Computed values

Formula  Space group  System  Method  Result  expt.
Ta3V3C2N  P3  -  DFT (r2SCAN)  ρ_calc 11.08 g/cm^3; average nearest-neighbor distance 2.065 angstrom; a 5.188 angstrom; c lattice constant 4.716 angstrom; average distance from the V site to its 3 nearest neighbors 2.028 angstrom  -
NaCl-type GaP  -  -  DFT (PBEsol)  ρ_calc 5.074 g/cm^3; average nearest-neighbor distance 2.545 angstrom; a 5.089 angstrom; min. NN distance for Ga 2.545 angstrom  GaP (zinc-blende, F-43m): density 4.129 g/cm³ (X-ray density from lattice constant)
Nb1 O5 W1  I4mm, No. 107  -  DFT (r2SCAN)  ρ_calc 4.604 g/cm^3; average nearest-neighbor distance 1.874 angstrom; a 5.251 angstrom; c lattice constant 9.331 angstrom; average distance from the Nb site to its 5 nearest neighbors 1.934 angstrom  -
Hf1 Mg1 O6 Sr1 Ti1  Pmmm, No. 47  -  DFT (PBE)  ρ_calc 5.641 g/cm^3; average nearest-neighbor distance 2.135 angstrom; a 4.018 angstrom; unit-cell parameter b 5.632 angstrom; c lattice constant 5.649 angstrom; average distance from the Mg site to its 12 nearest neighbors 2.818 angstrom  -
Sc1 Te1  F-43m, No. 216  -  DFT (PBEsol)  ρ_calc 4.282 g/cm^3; average nearest-neighbor distance 2.791 angstrom; a 6.445 angstrom; min. NN distance for Sc 2.791 angstrom  Sc1 Te1 (hexagonal, P63/mmc): density 5.65 g/cm³ (298 K)
ScTi6Sn6  P6/mmm  -  DFT (PBE)  ρ_calc 6.425 g/cm^3; average nearest-neighbor distance 2.882 angstrom; a 5.687 angstrom; c lattice constant 9.636 angstrom; average distance from the Ti site to its 10 nearest neighbors 2.884 angstrom  -
MoNi2Sn  Fm-3m  +1% biaxial strain in the (001) plane  DFT (PBEsol)  ρ_calc 9.962 g/cm^3; average nearest-neighbor distance 2.620 angstrom; shortest center-to-vertex distance in the Ni coordination polyhedron 2.620 angstrom; longest Ni–neighbour distance in the first coordination sphere 2.620 angstrom; strain perpendicular to the (001) plane -2.110 %  -
Ca1 S4 Ti2  I41/amd, No. 141  -  DFT (PBEsol)  ρ_calc 3.322 g/cm^3; average nearest-neighbor distance 2.449 angstrom; a 8.110 angstrom; c lattice constant 8.026 angstrom; min. NN distance for Ti 2.413 angstrom  -
Ag1 In1 Sn1  P3m1, No. 156  -  DFT (PBE)  ρ_calc 7.856 g/cm^3; average nearest-neighbor distance 2.978 angstrom; a 3.409 angstrom; c lattice constant 7.172 angstrom; average distance from the Ag site to its 6 nearest neighbors 2.983 angstrom  -
Ge6 Si5 Ta1  C2, No. 5  -  DFT (PBEsol)  ρ_calc 4.759 g/cm^3; average nearest-neighbor distance 2.413 angstrom; a 12.54 angstrom; unit-cell parameter b 5.640 angstrom; c lattice constant 7.879 angstrom; conventional-cell β 108.5 deg  -
InAl3O6  Cm  -  DFT (PBEsol)  ρ_calc 4.575 g/cm^3; average nearest-neighbor distance 1.823 angstrom; a 12.24 angstrom; unit-cell parameter b 3.047 angstrom; c lattice constant 5.825 angstrom; conventional-cell β 103.0 deg  -
Nb1 S1 Se1  P-3m1, No. 164  -  PBE+D3(BJ)  ρ_calc 5.655 g/cm^3; average nearest-neighbor distance 2.505 angstrom; a 3.367 angstrom; c lattice constant 12.20 angstrom; average distance from the Nb site to its 6 nearest neighbors 2.530 angstrom  -
As1 Ba1 Mg2 P1  P4mm, No. 99  -  DFT (r2SCAN)  ρ_calc 3.350 g/cm^3; average nearest-neighbor distance 2.682 angstrom; a 4.480 angstrom; c lattice constant 7.207 angstrom; average distance from the Mg site to its 4 nearest neighbors 2.648 angstrom  -
In1 Na1 O2  R-3m, No. 166  -  DFT (PBEsol)  ρ_calc 4.613 g/cm^3; average nearest-neighbor distance 2.136 angstrom; a 3.312 angstrom; c lattice constant 19.30 angstrom; average distance from the Na site to its 2 nearest neighbors 2.113 angstrom  -
Cu2 Ta1 Ti1  Fm-3m, No. 225  -  DFT (PBE)  ρ_calc 9.935 g/cm^3; average nearest-neighbor distance 2.683 angstrom; a 6.197 angstrom; average distance from the Cu site to its 8 nearest neighbors 2.683 angstrom  -
Au1 Se2 Y1  P3m1, No. 156  -  DFT (PBEsol)  ρ_calc 7.081 g/cm^3; average nearest-neighbor distance 2.674 angstrom; a 4.497 angstrom; c lattice constant 5.943 angstrom; average distance from the Y site to its 4 nearest neighbors 2.723 angstrom  -
sudovikovite (PtSe2)  -  -  r²SCAN+D3(BJ)  ρ_calc 9.323 g/cm^3; average nearest-neighbor distance 2.514 angstrom; a 3.732 angstrom; c lattice constant 5.213 angstrom; average distance from the Se site to its 3 nearest neighbors 2.514 angstrom  density 9.53 g/cm³, a = 3.732, c = 5.072 Å (CdI2 type)
half-Heusler LuPtBi  F-43m, No. 216  -  DFT (PBEsol)  ρ_calc 13.50 g/cm^3; average nearest-neighbor distance 2.849 angstrom; a 6.579 angstrom; average distance from the Lu site to its 4 nearest neighbors 2.849 angstrom  a = 6.58 Å (half-Heusler (MgAgAs type), single crystal, X-ray diffraction)
Mo2 N5 Ti2 V1  I4mm, No. 107  -  DFT (PBEsol)  ρ_calc 7.213 g/cm^3; average nearest-neighbor distance 2.077 angstrom; a 2.972 angstrom; c lattice constant 21.30 angstrom; average distance from the Mo site to its 6 nearest neighbors 2.130 angstrom  -
Nb2 S5  I4/mmm, No. 139  -  DFT (LDA)  ρ_calc 2.481 g/cm^3; average nearest-neighbor distance 2.300 angstrom; a 6.387 angstrom; c lattice constant 11.36 angstrom; average distance from the S site to its 2 nearest neighbors 2.317 angstrom  -
VNbCN  R3m  -  DFT (PBE)  ρ_calc 7.004 g/cm^3; average nearest-neighbor distance 2.118 angstrom; a 3.059 angstrom; c lattice constant 14.91 angstrom; average distance from the V site to its 6 nearest neighbors 2.128 angstrom  -
In3 S3 Sb1  R3c, No. 161  -  DFT (PBEsol)  ρ_calc 5.414 g/cm^3; average nearest-neighbor distance 2.620 angstrom; a 11.25 angstrom; c lattice constant 9.441 angstrom; average distance from the In site to its 3 nearest neighbors 2.597 angstrom  -
Ge1 O4 Si1  I-4, No. 82  -  DFT (PBEsol)  ρ_calc 2.962 g/cm^3; average nearest-neighbor distance 1.649 angstrom; a 4.983 angstrom; c lattice constant 7.439 angstrom; average distance from the Ge site to its 4 nearest neighbors 1.745 angstrom  -
Eu2 Ir1 O6 Sr1  Fm-3m, No. 225  -  DFT (PBEsol)  ρ_calc 7.732 g/cm^3; average nearest-neighbor distance 2.159 angstrom; a 8.358 angstrom; average distance from the Eu site to its 12 nearest neighbors 2.960 angstrom  -